Simulation summary

In experiments on InGaO3 (β-Ga2O3 type, C2/m), the band gap is 3.3 eV (approximate).
Task: estimate the PBE result for InGaO3 (R3c).
Answer: calculated Eg 1.45 eV

Measurements on C (graphene monolayer, P63/mmc) find a work function of 4.41 eV (monolayer, UPS).
Task: estimate the rev-vdW-DF2 result for a nanosheet of rhombohedral graphite (C) (2 layers) (remark: doubtful).
Answer: electron work function 4.45 eV

Q: What does PET-OMat-S (machine-learned potential) give for a neutral Zn vacancy in ZnGeP2 (P-4m2) (32-atom cell, from the pure elements)?
A: The defect formation energy is 2.57 eV.

Q: What does RPBE give for trigonal HfZrCN (#156)?
A: The density of states N(E) averaged over approximately EF ± 0.4 eV is 0.314 states/eV per atom.

Q: What does HSE06@PBE give for monoclinic SnGeSi2O8 (#5)?
A: The calculated Eg is 5.25 eV.

Task: estimate the PBE result for cubic La4Mg3Zn (#229).
Answer: enthalpy of formation -0.15 eV per atom

Task: estimate the PBE result for the point defect Au_Ag in rhombohedral Y2CoAgSb2 (#160) (1 in 4) (remark: doubtful: it includes the strain energy of another functional's geometry).
Answer: energy of substitution -0.81 eV

Q: What does r²SCAN give for the (001) surface of ZrGeO4 (I41/a) (7.9 Å film)?
A: The ionisation energy is 7.83 eV.